First-principles data

wurtzite InSb
functional: PET-MAD-S 1.6 (machine-learned potential)
remark: without LO-TO splitting
highest phonon wavenumber at q = 0 (without LO–TO splitting): 176 cm⁻¹
expt.: InSb (F-43m): highest zone-centre phonon = 184.8 cm⁻¹

tetragonal NbTeF2 (P4/mmm), (001)-plane biaxial strain: +3.6%
functional: PBEsol
remark: without LO-TO splitting
highest phonon wavenumber at q = 0 (without LO–TO splitting): 376 cm⁻¹

tetragonal Ba2RuSnO6 (P4/mmm)
functional: PBEsol
remark: without LO-TO splitting
highest phonon wavenumber at q = 0 (without LO–TO splitting): 723 cm⁻¹

PbSnO2S (P4/mmm)
functional: PBEsol
remark: without LO-TO splitting
highest phonon wavenumber at q = 0 (without LO–TO splitting): 609 cm⁻¹